Relaxed structures from a DFT study of Mg on Mo's site in MoS2 (R3m)

They can include metastable forms and reference structures, such as a clean host or a free molecule. Learned potentials proposed many of the starting structures, and made any amorphous part.

A periodic cell (MgMo31S64, charge -1, atomic moments summing to 0.8 μB), relaxed in r2SCAN+rVV10:
96
Lattice="-12.7017 0 0 -6.3508 -11 0 -6.3508 -3.6667 12.3898" pbc="T T T"
Mo -12.701 -10.992 0
Mg -6.352 -10.979 0.012
Mo -14.291 -8.248 0.002
Mo -11.112 -8.247 0.002
Mo -7.935 -8.157 0.002
Mo -4.767 -8.16 0.002
Mo -12.701 -5.491 0.001
Mo -9.526 -5.487 0
Mo -6.35 -5.466 0
Mo -3.175 -5.487 0
Mo -11.075 -2.772 0.001
Mo -1.626 -2.771 0.001
Mo -7.92 -2.749 -0.001
Mo -4.781 -2.748 0
Mo -9.472 -0.044 0.001
Mo -3.23 -0.042 0.001
S -15.902 -9.169 1.537
S -9.501 -9.168 1.537
S -12.702 -3.65 1.546
S -12.702 -9.157 1.558
S -6.352 -9.025 1.576
S -14.288 -6.414 1.556
S -11.115 -6.414 1.556
S -7.945 -6.362 1.565
S -4.757 -6.363 1.564
S -9.507 -3.673 1.558
S -6.35 -3.655 1.566
S -3.194 -3.673 1.558
S -11.022 -0.953 1.568
S -1.681 -0.952 1.569
S -7.903 -0.923 1.564
S -4.798 -0.923 1.565
S -19.053 -10.99 4.635
S -15.876 -10.992 4.638
S -12.702 -10.991 4.639
S -9.527 -10.992 4.638
S -17.465 -8.238 4.638
S -14.291 -8.241 4.637
S -11.112 -8.241 4.638
S -7.939 -8.238 4.638
S -15.878 -5.49 4.64
S -12.702 -5.489 4.638
S -9.526 -5.49 4.64
S -6.351 -5.49 4.642
S -14.291 -2.741 4.638
S -11.113 -2.741 4.638
S -7.939 -2.741 4.641
S -4.763 -2.741 4.641
Mo -19.053 -12.824 6.191
Mo -15.877 -12.824 6.194
Mo -12.702 -12.823 6.196
Mo -9.526 -12.824 6.194
Mo -17.464 -10.074 6.191
Mo -14.289 -10.074 6.192
Mo -11.114 -10.074 6.193
Mo -7.939 -10.074 6.191
Mo -15.877 -7.323 6.193
Mo -12.702 -7.324 6.19
Mo -9.526 -7.323 6.194
Mo -6.351 -7.324 6.194
Mo -14.29 -4.574 6.193
Mo -11.114 -4.573 6.193
Mo -7.939 -4.574 6.197
Mo -4.763 -4.574 6.197
S -19.053 -10.99 7.745
S -15.877 -10.99 7.748
S -12.702 -10.988 7.748
S -9.527 -10.99 7.749
S -17.465 -8.241 7.749
S -14.289 -8.24 7.745
S -11.115 -8.24 7.746
S -7.939 -8.241 7.749
S -15.876 -5.491 7.749
S -12.702 -5.492 7.745
S -9.528 -5.491 7.75
S -14.289 -2.74 7.749
S -11.115 -2.74 7.749
S -6.351 -5.491 7.752
S -7.939 -2.74 7.752
S -4.764 -2.74 7.752
S -19.052 -12.822 10.834
S -12.703 -12.7 10.825
S -20.638 -10.081 10.837
S -17.467 -10.081 10.837
S -14.295 -10.03 10.827
S -11.108 -10.032 10.828
S -19.053 -7.317 10.846
S -15.859 -7.339 10.833
S -12.701 -7.322 10.823
S -9.544 -7.339 10.833
S -17.379 -4.615 10.832
S -14.256 -4.589 10.827
S -11.147 -4.589 10.826
S -8.025 -4.615 10.831
S -22.253 -12.834 10.857
S -15.852 -12.834 10.856

A periodic cell (MgMo31S64, charge -4), relaxed in r2SCAN+rVV10:
96
Lattice="-12.7017 0 0 -6.3508 -11 0 -6.3508 -3.6667 12.3898" pbc="T T T"
Mg -19.053 -10.996 0.015
Mo -14.294 -8.249 0.011
Mo -11.11 -8.249 0.01
Mo -7.954 -8.179 0.011
Mo -4.749 -8.179 0.011
Mo -12.702 -5.491 0.011
Mo -9.505 -5.484 0.008
Mo -6.351 -5.481 0.007
Mo -3.197 -5.484 0.008
Mo -11.064 -2.793 0.011
Mo -7.925 -2.753 0.007
Mo -4.775 -2.753 0.007
Mo -1.638 -2.791 0.011
Mo -9.462 -0.017 0.011
Mo -6.351 -0.021 0.008
Mo -3.239 -0.017 0.011
S -15.891 -9.171 1.548
S -9.514 -9.17 1.547
S -12.702 -3.648 1.548
S -12.703 -9.168 1.559
S -6.352 -9.081 1.578
S -14.294 -6.411 1.559
S -11.11 -6.41 1.558
S -7.938 -6.384 1.574
S -4.764 -6.384 1.575
S -9.501 -3.676 1.574
S -6.35 -3.663 1.567
S -3.2 -3.676 1.575
S -11.044 -0.954 1.579
S -1.658 -0.953 1.579
S -7.914 -0.928 1.575
S -4.788 -0.927 1.575
S -19.052 -10.997 4.619
S -15.876 -10.998 4.631
S -12.702 -10.998 4.633
S -9.528 -10.998 4.631
S -17.465 -8.245 4.631
S -14.29 -8.247 4.631
S -11.113 -8.247 4.631
S -7.939 -8.245 4.63
S -15.878 -5.496 4.633
S -12.702 -5.496 4.631
S -9.525 -5.496 4.632
S -6.351 -5.496 4.635
S -14.291 -2.747 4.631
S -11.113 -2.747 4.631
S -7.938 -2.747 4.636
S -4.764 -2.748 4.636
Mo -19.053 -12.827 6.184
Mo -12.701 -12.83 6.193
Mo -9.527 -12.83 6.188
Mo -17.468 -10.082 6.184
Mo -14.287 -10.08 6.189
Mo -11.117 -10.081 6.188
Mo -7.935 -10.082 6.184
Mo -15.877 -7.329 6.189
Mo -12.702 -7.33 6.187
Mo -9.527 -7.328 6.188
Mo -6.351 -7.33 6.188
Mo -14.291 -4.581 6.189
Mo -11.113 -4.582 6.188
Mo -7.939 -4.581 6.193
Mo -4.763 -4.58 6.193
Mo -9.526 -1.83 6.188
S -19.053 -10.997 7.743
S -15.878 -10.996 7.744
S -12.702 -10.997 7.749
S -9.526 -10.996 7.744
S -17.465 -8.248 7.744
S -14.289 -8.246 7.745
S -11.115 -8.247 7.745
S -7.939 -8.248 7.744
S -15.877 -5.497 7.749
S -12.702 -5.498 7.745
S -9.527 -5.497 7.748
S -14.289 -2.746 7.744
S -11.115 -2.747 7.743
S -6.351 -5.497 7.752
S -7.939 -2.747 7.751
S -4.764 -2.747 7.752
S -12.702 -12.751 10.836
S -14.289 -10.053 10.832
S -11.115 -10.054 10.832
S -15.855 -7.341 10.832
S -12.701 -7.329 10.837
S -9.548 -7.341 10.832
S -17.398 -4.619 10.837
S -14.268 -4.592 10.832
S -11.136 -4.592 10.832
S -8.004 -4.617 10.837
S -22.241 -12.837 10.864
S -19.054 -12.833 10.851
S -15.865 -12.837 10.864
S -20.644 -10.078 10.851
S -17.462 -10.078 10.851
S -19.053 -7.315 10.864

A periodic cell (MgMo31S64, charge -3, atomic moments summing to 0.8 μB), relaxed in r2SCAN+rVV10:
96
Lattice="-12.7017 0 0 -6.3508 -11 0 -6.3508 -3.6667 12.3898" pbc="T T T"
Mg -19.054 -11 0.013
Mo -14.294 -8.248 0.005
Mo -11.11 -8.248 0.005
Mo -7.947 -8.175 0.006
Mo -4.758 -8.175 0.006
Mo -12.702 -5.492 0.005
Mo -9.515 -5.488 0.003
Mo -6.35 -5.474 0.002
Mo -3.185 -5.487 0.003
Mo -11.062 -2.787 0.006
Mo -7.921 -2.753 0.002
Mo -4.779 -2.753 0.002
Mo -1.638 -2.786 0.006
Mo -9.467 -0.023 0.006
Mo -6.35 -0.009 0.003
Mo -3.234 -0.019 0.006
S -15.895 -9.17 1.543
S -9.511 -9.17 1.544
S -12.702 -3.647 1.545
S -12.702 -9.163 1.556
S -6.352 -9.06 1.568
S -14.292 -6.412 1.556
S -11.112 -6.411 1.556
S -7.94 -6.375 1.567
S -4.761 -6.375 1.568
S -9.498 -3.679 1.567
S -6.35 -3.66 1.566
S -3.201 -3.678 1.567
S -11.031 -0.961 1.57
S -1.67 -0.959 1.571
S -7.909 -0.926 1.567
S -4.79 -0.925 1.567
S -19.052 -10.995 4.625
S -15.876 -10.996 4.632
S -12.702 -10.996 4.635
S -9.527 -10.996 4.632
S -17.466 -8.243 4.632
S -14.291 -8.246 4.633
S -11.113 -8.246 4.633
S -7.938 -8.243 4.632
S -15.878 -5.494 4.635
S -12.702 -5.493 4.633
S -9.525 -5.494 4.635
S -6.351 -5.494 4.638
S -14.291 -2.745 4.632
S -11.112 -2.745 4.632
S -7.938 -2.745 4.638
S -4.764 -2.745 4.638
Mo -19.052 -12.827 6.186
Mo -15.877 -12.828 6.19
Mo -12.701 -12.828 6.195
Mo -9.526 -12.828 6.19
Mo -17.465 -10.078 6.186
Mo -14.289 -10.079 6.19
Mo -11.115 -10.079 6.19
Mo -7.938 -10.079 6.186
Mo -15.877 -7.327 6.19
Mo -12.702 -7.328 6.187
Mo -9.526 -7.327 6.19
Mo -6.351 -7.328 6.19
Mo -14.29 -4.578 6.19
Mo -11.113 -4.578 6.19
Mo -7.939 -4.578 6.194
Mo -4.763 -4.578 6.195
S -19.053 -10.995 7.742
S -15.878 -10.994 7.746
S -12.702 -10.993 7.749
S -9.526 -10.994 7.746
S -17.465 -8.246 7.746
S -14.289 -8.244 7.744
S -11.115 -8.244 7.744
S -7.939 -8.246 7.746
S -15.876 -5.495 7.749
S -12.702 -5.496 7.744
S -9.527 -5.495 7.749
S -14.289 -2.745 7.746
S -11.115 -2.745 7.746
S -6.351 -5.495 7.752
S -7.939 -2.745 7.752
S -4.763 -2.745 7.753
S -19.053 -12.828 10.843
S -12.703 -12.733 10.84
S -20.641 -10.079 10.843
S -17.465 -10.078 10.843
S -14.291 -10.045 10.83
S -11.112 -10.045 10.83
S -15.852 -7.343 10.831
S -12.701 -7.326 10.828
S -9.549 -7.343 10.831
S -17.387 -4.624 10.839
S -14.263 -4.591 10.831
S -11.139 -4.59 10.831
S -8.015 -4.623 10.837
S -22.246 -12.837 10.859
S -15.862 -12.836 10.857
S -19.053 -7.313 10.857

A periodic cell (MgMo15S32, charge +1, net moment 1 μB), relaxed in HSE06:
48
Lattice="6.3508 -3.6667 -6.1949 0 7.3333 -6.1949 6.3508 3.6667 6.1949" pbc="T T T"
S 6.35 -1.666 -7.763
S 4.753 0.978 -7.755
S 7.949 0.977 -7.755
S 6.35 3.671 -7.762
S 1.691 6.363 -7.766
S 4.802 6.398 -7.763
S 7.898 6.398 -7.763
S 11.012 6.363 -7.767
Mg 6.351 -3.65 -6.202
Mo 4.777 -0.813 -6.21
Mo 7.927 -0.814 -6.211
Mo 6.351 1.864 -6.21
Mo 4.781 4.576 -6.213
Mo 7.922 4.576 -6.214
Mo 3.236 7.254 -6.214
Mo 9.466 7.253 -6.216
S 6.351 -1.665 -4.657
S 4.751 0.979 -4.663
S 7.952 0.978 -4.664
S 3.195 3.647 -4.668
S 9.508 3.647 -4.669
S 6.351 3.675 -4.663
S 1.696 6.359 -4.656
S 4.803 6.397 -4.661
S 7.899 6.397 -4.662
S 11.004 6.357 -4.656
S 6.351 1.831 -1.563
S 4.769 4.561 -1.555
S 7.934 4.561 -1.555
S 3.158 7.312 -1.56
S 9.544 7.312 -1.56
S 3.141 1.821 -1.53
S 9.561 1.82 -1.53
S 6.351 7.319 -1.549
Mo 6.351 0.009 -0.017
Mo 4.765 2.732 -0.015
Mo 7.939 2.732 -0.015
Mo 3.188 5.499 -0.016
Mo 6.352 5.484 -0.016
Mo 9.515 5.499 -0.015
Mo 4.729 8.204 -0.019
Mo 7.974 8.205 -0.018
S 3.142 1.819 1.497
S 6.352 1.83 1.533
S 9.562 1.817 1.496
S 4.77 4.561 1.526
S 7.933 4.561 1.526
S 6.35 7.323 1.511

A periodic cell (MgMo15S32, net moment 2 μB), relaxed in HSE06:
48
Lattice="6.3508 -3.6667 -6.1949 0 7.3333 -6.1949 6.3508 3.6667 6.1949" pbc="T T T"
S 6.354 -1.684 -7.739
S 4.76 0.971 -7.744
S 7.948 0.971 -7.744
S 3.209 3.644 -7.746
S 9.5 3.644 -7.747
S 6.354 3.673 -7.749
S 1.701 6.354 -7.746
S 4.805 6.404 -7.746
S 7.903 6.404 -7.747
S 11.009 6.355 -7.748
Mo 4.777 -0.825 -6.197
Mo 7.931 -0.825 -6.197
Mo 3.177 1.836 -6.197
Mo 6.354 1.864 -6.198
Mo 1.658 4.542 -6.198
Mo 11.051 4.543 -6.2
Mo 4.785 4.577 -6.2
Mo 7.925 4.577 -6.201
Mg 0.004 7.332 -6.187
Mo 3.251 7.283 -6.199
Mo 9.459 7.284 -6.202
S 6.354 -1.683 -4.654
S 9.497 3.645 -4.651
S 6.355 3.677 -4.652
S 4.807 6.402 -4.65
S 7.904 6.403 -4.651
S 4.76 0.973 -4.649
S 7.949 0.973 -4.649
S 3.212 3.644 -4.649
S 1.709 6.349 -4.645
S 11 6.349 -4.645
S 3.152 1.823 -1.52
S 6.353 1.839 -1.539
S 9.555 1.824 -1.521
S 4.771 4.577 -1.538
S 7.937 4.578 -1.538
S 6.354 7.348 -1.524
Mo 6.354 0.006 -0.004
Mo 4.761 2.745 -0.001
Mo 7.947 2.745 -0.001
Mo 3.181 5.503 -0.003
Mo 6.354 5.497 -0.001
S 3.152 1.821 1.515
S 6.354 1.838 1.537
S 9.556 1.821 1.514
S 4.771 4.577 1.537
S 7.937 4.577 1.537
S 6.354 7.352 1.516

A periodic cell (MgMo15S32, charge -1, net moment 1 μB), relaxed in HSE06:
48
Lattice="6.3508 -3.6667 -6.1949 0 7.3333 -6.1949 6.3508 3.6667 6.1949" pbc="T T T"
S 6.354 3.67 -7.751
S 6.354 -1.688 -7.749
S 4.763 0.966 -7.746
S 7.946 0.966 -7.746
S 3.204 3.648 -7.741
S 9.504 3.648 -7.741
S 1.688 6.364 -7.742
S 4.802 6.402 -7.745
S 7.906 6.401 -7.745
S 11.021 6.364 -7.744
Mg 6.354 -3.658 -6.191
Mo 4.768 -0.828 -6.198
Mo 7.942 -0.829 -6.197
Mo 3.181 1.836 -6.199
Mo 6.354 1.861 -6.201
Mo 1.644 4.546 -6.198
Mo 11.065 4.546 -6.2
Mo 4.789 4.574 -6.2
Mo 7.92 4.574 -6.201
Mo 3.246 7.284 -6.196
Mo 9.463 7.283 -6.198
S 4.763 0.969 -4.65
S 7.946 0.969 -4.651
S 3.208 3.647 -4.655
S 9.502 3.648 -4.656
S 6.355 3.67 -4.652
S 6.354 -1.685 -4.645
S 1.692 6.36 -4.648
S 4.804 6.398 -4.649
S 7.905 6.398 -4.65
S 11.016 6.36 -4.648
S 3.153 1.829 -1.517
S 6.354 1.833 -1.54
S 9.554 1.83 -1.517
S 4.77 4.576 -1.538
S 7.939 4.576 -1.538
S 6.354 7.342 -1.525
Mo 6.354 0.002 -0.002
Mo 4.769 2.745 0
Mo 7.94 2.745 0
Mo 3.178 5.502 -0.004
Mo 6.354 5.496 -0.002
S 3.152 1.829 1.514
S 6.355 1.832 1.54
S 9.557 1.828 1.512
S 4.769 4.577 1.536
S 7.939 4.577 1.537
S 6.354 7.345 1.517

A periodic cell (MgMo15S32, charge -2), relaxed in HSE06:
48
Lattice="6.3508 -3.6667 -6.1949 0 7.3333 -6.1949 6.3508 3.6667 6.1949" pbc="T T T"
S 6.354 3.674 -7.753
S 6.354 -1.684 -7.729
S 4.765 0.969 -7.749
S 7.943 0.969 -7.748
S 3.206 3.647 -7.744
S 9.502 3.647 -7.744
S 1.694 6.35 -7.733
S 4.799 6.408 -7.737
S 7.909 6.408 -7.738
S 11.015 6.35 -7.736
Mo 4.773 -0.829 -6.198
Mo 7.936 -0.83 -6.197
Mo 3.19 1.84 -6.198
Mo 9.519 1.84 -6.198
Mo 6.354 1.866 -6.201
Mo 1.643 4.538 -6.198
Mo 11.065 4.539 -6.199
Mo 4.787 4.572 -6.202
Mo 7.922 4.573 -6.202
Mg 0.004 7.325 -6.192
Mo 3.241 7.296 -6.196
Mo 9.468 7.296 -6.199
S 6.354 -1.682 -4.663
S 3.212 3.646 -4.653
S 9.498 3.648 -4.654
S 6.355 3.677 -4.652
S 1.699 6.348 -4.658
S 11.011 6.349 -4.659
S 4.802 6.404 -4.658
S 7.909 6.404 -4.659
S 4.767 0.971 -4.647
S 7.942 0.972 -4.647
S 3.152 1.822 -1.518
S 6.353 1.838 -1.532
S 9.555 1.823 -1.52
S 4.765 4.58 -1.532
S 7.942 4.581 -1.532
S 6.354 7.344 -1.525
Mo 6.354 -0.001 -0.003
Mo 4.757 2.745 0.001
Mo 7.951 2.745 0
Mo 6.354 5.497 0
S 3.151 1.821 1.517
S 6.355 1.836 1.532
S 9.556 1.821 1.514
S 4.764 4.581 1.534
S 7.944 4.581 1.533
S 6.354 7.348 1.517

A periodic cell (MgMo15S32, charge -3, net moment 1 μB), relaxed in HSE06:
48
Lattice="6.3508 -3.6667 -6.1949 0 7.3333 -6.1949 6.3508 3.6667 6.1949" pbc="T T T"
S 4.769 0.962 -7.75
S 6.354 -1.708 -7.731
S 7.94 0.963 -7.75
S 3.205 3.654 -7.748
S 6.354 3.673 -7.748
S 9.503 3.655 -7.747
S 1.673 6.361 -7.736
S 4.793 6.406 -7.74
S 7.917 6.407 -7.74
S 11.036 6.362 -7.738
Mo 4.762 -0.832 -6.198
Mo 7.945 -0.831 -6.198
Mo 3.199 1.847 -6.2
Mo 9.51 1.848 -6.199
Mo 6.354 1.859 -6.202
Mo 1.64 4.523 -6.197
Mo 11.07 4.524 -6.197
Mo 4.782 4.575 -6.201
Mo 7.927 4.576 -6.201
Mg 0.004 7.322 -6.191
Mo 3.246 7.307 -6.196
Mo 6.355 7.321 -6.198
Mo 9.464 7.31 -6.197
S 6.354 -1.704 -4.661
S 6.355 3.674 -4.657
S 1.68 6.357 -4.653
S 4.796 6.402 -4.655
S 7.915 6.403 -4.656
S 11.03 6.358 -4.652
S 4.769 0.965 -4.648
S 7.94 0.966 -4.648
S 3.21 3.651 -4.649
S 9.5 3.652 -4.649
S 3.157 1.825 -1.519
S 6.353 1.834 -1.527
S 9.549 1.826 -1.52
S 4.761 4.585 -1.53
S 7.946 4.586 -1.53
S 6.354 7.342 -1.523
Mo 4.757 2.747 0
Mo 7.951 2.748 -0.001
Mo 6.354 5.498 0
S 3.155 1.824 1.515
S 6.354 1.833 1.527
S 9.551 1.825 1.514
S 4.759 4.585 1.53
S 7.949 4.585 1.53
S 6.354 7.344 1.516

A periodic cell (MgMo15S32, charge -4), relaxed in HSE06:
48
Lattice="6.3508 -3.6667 -6.1949 0 7.3333 -6.1949 6.3508 3.6667 6.1949" pbc="T T T"
S 6.351 -1.74 -7.755
S 4.769 0.943 -7.764
S 7.933 0.943 -7.764
S 3.205 3.654 -7.764
S 6.351 3.666 -7.761
S 9.497 3.655 -7.763
S 4.787 6.403 -7.755
S 7.917 6.403 -7.755
S 1.661 6.372 -7.743
S 11.042 6.372 -7.744
Mo 4.735 -0.848 -6.212
Mo 3.204 1.846 -6.216
Mo 6.351 1.846 -6.218
Mo 9.499 1.846 -6.215
Mo 1.644 4.521 -6.211
Mo 11.059 4.522 -6.211
Mo 4.78 4.572 -6.216
Mo 7.924 4.573 -6.215
Mo 3.252 7.322 -6.208
Mo 6.352 7.308 -6.212
Mo 9.452 7.322 -6.208
S 6.351 -1.731 -4.662
S 4.77 0.948 -4.665
S 7.933 0.948 -4.664
S 3.21 3.649 -4.664
S 9.493 3.649 -4.663
S 6.351 3.664 -4.674
S 1.671 6.363 -4.667
S 4.791 6.398 -4.666
S 7.913 6.399 -4.666
S 11.033 6.364 -4.666
S 3.167 1.826 -1.533
S 6.35 1.826 -1.541
S 9.534 1.825 -1.534
S 4.757 4.587 -1.544
S 7.945 4.587 -1.545
S 6.351 7.348 -1.533
Mg 0.002 0.001 -0.003
Mo 4.76 2.749 -0.015
Mo 7.942 2.749 -0.015
Mo 1.616 2.819 -0.016
Mo 6.351 5.502 -0.016
S 3.166 1.827 1.503
S 6.351 1.827 1.512
S 9.536 1.827 1.502
S 4.755 4.588 1.513
S 7.948 4.588 1.512
S 6.351 7.348 1.498

A periodic cell (MgMo15S32, charge +2), relaxed in HSE06:
48
Lattice="6.3508 -3.6667 -6.1949 0 7.3333 -6.1949 6.3508 3.6667 6.1949" pbc="T T T"
S 6.365 -1.675 -7.755
S 1.724 6.362 -7.754
S 4.824 6.408 -7.753
S 7.905 6.408 -7.753
S 11.008 6.365 -7.756
S 4.765 0.974 -7.735
S 7.965 0.974 -7.735
S 3.219 3.648 -7.736
S 9.511 3.648 -7.737
S 6.364 3.676 -7.745
Mo 4.788 -0.825 -6.195
Mo 7.943 -0.825 -6.195
Mo 3.173 1.836 -6.193
Mo 6.365 1.865 -6.193
Mo 1.677 4.566 -6.195
Mo 4.798 4.586 -6.195
Mo 7.932 4.586 -6.196
Mo 11.054 4.566 -6.198
Mo 3.272 7.282 -6.2
Mo 9.46 7.282 -6.203
S 7.968 0.973 -4.651
S 3.22 3.648 -4.651
S 9.511 3.648 -4.653
S 6.366 -1.685 -4.642
S 4.763 0.973 -4.65
S 6.366 3.68 -4.645
S 1.729 6.36 -4.638
S 4.824 6.409 -4.637
S 7.909 6.41 -4.639
S 11.001 6.358 -4.639
S 3.169 1.831 -1.522
S 6.365 1.844 -1.546
S 9.56 1.833 -1.523
S 4.789 4.58 -1.543
S 7.941 4.581 -1.542
S 6.366 7.36 -1.524
Mg 0.015 0.024 0
Mo 6.365 0.017 0
Mo 4.778 2.75 -0.001
Mo 7.953 2.75 0
Mo 3.207 5.503 0
Mo 6.366 5.513 -0.001
S 3.171 1.829 1.519
S 6.366 1.844 1.546
S 9.561 1.828 1.517
S 4.791 4.58 1.544
S 7.939 4.58 1.545
S 6.364 7.363 1.52

A periodic cell (MgMo15S32, charge -2, net moment 2 μB), relaxed in HSE06:
48
Lattice="6.3508 -3.6667 -6.1949 0 7.3333 -6.1949 6.3508 3.6667 6.1949" pbc="T T T"
Mg 6.354 3.667 -12.383
S 6.353 -1.699 -7.742
S 4.765 0.974 -7.749
S 7.944 0.973 -7.748
S 3.19 3.66 -7.744
S 6.354 3.676 -7.747
S 9.518 3.66 -7.743
S 1.672 6.375 -7.742
S 4.796 6.402 -7.744
S 7.911 6.401 -7.744
S 11.035 6.375 -7.743
Mo 4.767 -0.814 -6.198
Mo 7.943 -0.816 -6.198
Mo 3.185 1.848 -6.2
Mo 9.524 1.848 -6.199
Mo 6.355 1.865 -6.201
Mo 4.78 4.578 -6.201
Mo 7.929 4.578 -6.201
Mo 3.238 7.277 -6.197
Mo 9.469 7.275 -6.197
S 3.194 3.657 -4.654
S 6.354 3.676 -4.656
S 9.516 3.657 -4.654
S 4.799 6.398 -4.652
S 7.909 6.398 -4.651
S 6.353 -1.692 -4.649
S 4.765 0.977 -4.649
S 7.945 0.975 -4.649
S 1.678 6.369 -4.647
S 11.03 6.369 -4.646
S 3.151 1.821 -1.513
S 6.354 1.833 -1.537
S 9.558 1.821 -1.513
S 4.764 4.575 -1.535
S 7.945 4.575 -1.535
S 6.353 7.322 -1.534
Mo 6.355 -0.002 -0.003
Mo 4.764 2.742 -0.001
Mo 7.945 2.742 -0.001
Mo 6.355 5.488 -0.001
Mo 4.752 8.191 -0.003
Mo 7.958 8.192 -0.003
S 3.149 1.821 1.509
S 6.355 1.832 1.536
S 9.56 1.82 1.507
S 4.763 4.575 1.533
S 7.947 4.575 1.533
S 6.354 7.323 1.527

A periodic cell (MgMo15S32), relaxed in HSE06:
48
Lattice="6.3508 -3.6667 -6.1949 0 7.3333 -6.1949 6.3508 3.6667 6.1949" pbc="T T T"
S 6.342 -1.662 -7.762
S 4.758 0.99 -7.758
S 7.954 0.97 -7.755
S 6.347 3.671 -7.766
S 1.666 6.37 -7.755
S 4.789 6.407 -7.751
S 7.888 6.389 -7.764
S 10.999 6.364 -7.763
Mo 4.795 -0.795 -6.211
Mo 7.95 -0.829 -6.212
Mo 6.354 1.867 -6.213
Mo 4.777 4.573 -6.215
Mo 7.915 4.571 -6.215
Mo 9.46 7.223 -6.212
Mo 3.2 7.265 -6.21
S 6.343 -1.656 -4.656
S 4.758 0.992 -4.663
S 7.954 0.972 -4.668
S 9.518 3.649 -4.678
S 3.184 3.656 -4.673
S 6.348 3.674 -4.664
S 1.668 6.368 -4.666
S 4.791 6.404 -4.672
S 7.888 6.386 -4.659
S 10.994 6.358 -4.658
S 6.364 1.83 -1.562
S 4.776 4.559 -1.552
S 7.946 4.558 -1.554
S 3.169 7.315 -1.553
S 6.348 7.305 -1.559
S 9.531 7.321 -1.557
S 3.151 1.833 -1.533
S 9.58 1.808 -1.517
Mo 6.354 0.011 -0.016
Mg 12.684 0.016 -0.007
Mo 4.778 2.727 -0.014
Mo 7.946 2.731 -0.013
Mo 3.187 5.5 -0.017
Mo 6.363 5.478 -0.016
Mo 9.52 5.507 -0.017
Mo 4.77 8.19 -0.02
Mo 7.945 8.218 -0.018
S 3.15 1.833 1.502
S 6.364 1.829 1.535
S 9.581 1.807 1.488
S 4.776 4.56 1.523
S 7.946 4.56 1.526
S 6.347 7.308 1.52

A periodic cell (MgMo15S32, charge -1, net moment 3 μB), relaxed in HSE06:
48
Lattice="6.3508 -3.6667 -6.1949 0 7.3333 -6.1949 6.3508 3.6667 6.1949" pbc="T T T"
Mg 6.355 3.669 -12.381
S 6.354 -1.714 -7.747
S 4.764 0.959 -7.746
S 7.944 0.96 -7.746
S 3.211 3.649 -7.748
S 9.497 3.649 -7.748
S 6.354 3.67 -7.747
S 1.684 6.365 -7.745
S 4.799 6.403 -7.747
S 7.909 6.403 -7.747
S 11.025 6.365 -7.746
Mo 4.764 -0.835 -6.198
Mo 7.945 -0.834 -6.198
Mo 3.182 1.838 -6.199
Mo 6.354 1.856 -6.201
Mo 1.663 4.543 -6.197
Mo 11.046 4.543 -6.198
Mo 4.785 4.577 -6.2
Mo 7.924 4.577 -6.2
Mo 3.254 7.296 -6.197
Mo 9.456 7.296 -6.198
S 4.764 0.961 -4.651
S 7.945 0.962 -4.651
S 6.355 3.67 -4.654
S 6.355 -1.711 -4.647
S 3.214 3.646 -4.648
S 9.495 3.646 -4.648
S 1.693 6.358 -4.641
S 4.802 6.401 -4.647
S 7.907 6.401 -4.648
S 11.015 6.357 -4.641
S 3.161 1.829 -1.52
S 6.354 1.834 -1.538
S 9.547 1.83 -1.52
S 4.77 4.583 -1.538
S 7.938 4.583 -1.538
S 6.354 7.356 -1.519
Mo 6.354 -0.002 -0.003
Mo 4.768 2.751 -0.002
Mo 7.941 2.751 -0.002
Mo 3.176 5.505 -0.005
Mo 6.354 5.502 -0.002
S 3.16 1.829 1.514
S 6.354 1.834 1.535
S 9.549 1.829 1.513
S 4.769 4.583 1.535
S 7.939 4.583 1.535
S 6.354 7.357 1.512

A periodic cell (MgMo15S32, charge +1, net moment 1 μB), relaxed in DD-RSH-CAM:
48
Lattice="6.3508 -3.6667 -6.1949 0 7.3333 -6.1949 6.3508 3.6667 6.1949" pbc="T T T"
S 6.35 -1.667 -7.765
S 4.752 0.976 -7.753
S 7.95 0.975 -7.753
S 6.35 3.67 -7.761
S 1.689 6.364 -7.767
S 4.801 6.399 -7.762
S 7.9 6.399 -7.762
S 11.013 6.364 -7.768
Mg 6.351 -3.649 -6.201
Mo 4.777 -0.819 -6.21
Mo 7.928 -0.82 -6.211
Mo 6.352 1.862 -6.21
Mo 4.78 4.577 -6.213
Mo 7.923 4.577 -6.214
Mo 3.233 7.259 -6.214
Mo 9.469 7.257 -6.216
S 6.351 -1.666 -4.655
S 4.75 0.977 -4.665
S 7.953 0.976 -4.666
S 3.194 3.647 -4.669
S 9.509 3.647 -4.671
S 6.351 3.675 -4.665
S 1.695 6.359 -4.654
S 4.802 6.398 -4.662
S 7.9 6.398 -4.663
S 11.005 6.358 -4.654
S 6.351 1.831 -1.563
S 4.77 4.561 -1.555
S 7.933 4.561 -1.555
S 3.159 7.312 -1.559
S 9.542 7.312 -1.558
S 3.143 1.822 -1.533
S 9.559 1.822 -1.532
S 6.351 7.318 -1.55
Mo 6.351 0.01 -0.017
Mo 4.765 2.732 -0.015
Mo 7.939 2.732 -0.015
Mo 3.189 5.498 -0.016
Mo 6.352 5.484 -0.016
Mo 9.514 5.498 -0.015
Mo 4.732 8.207 -0.019
Mo 7.972 8.208 -0.018
S 3.144 1.821 1.499
S 6.352 1.83 1.533
S 9.56 1.818 1.498
S 4.771 4.561 1.526
S 7.932 4.561 1.527
S 6.35 7.321 1.512
